weberite-type Y3TaO7 (C2221): calculated and measured properties

Volume
- calculated, MACE-MPA-0+D3(BJ) (machine-learned potential): 13.42 Å³/atom
- calculated, MACE-MPA-0 (machine-learned potential): 13.7 Å³/atom
- calculated, CHGNet 0.3.0 (machine-learned potential): 13.74 Å³/atom
- calculated, DFT-r2SCAN: 13.3 Å³/atom
- calculated, DFT-HSE06: 13.26 Å³/atom
- calculated, HSEsol: 12.94 Å³/atom
- calculated, DFT-PBE: 13.53 Å³/atom
- calculated, DFT (LDA): 12.76 Å³/atom
- calculated, r2SCANh: 13.22 Å³/atom
- calculated, SevenNet-0 (machine-learned potential): 13.71 Å³/atom
- calculated, r2SCAN+rVV10: 13.16 Å³/atom
- calculated, DFT-PBEsol: 13.1 Å³/atom
- calculated, PET-MAD-S 1.6 (machine-learned potential): 13.28 Å³/atom
- calculated, OFR2: 13.12 Å³/atom
- measured: 13.17 Å³/atom (diffraction)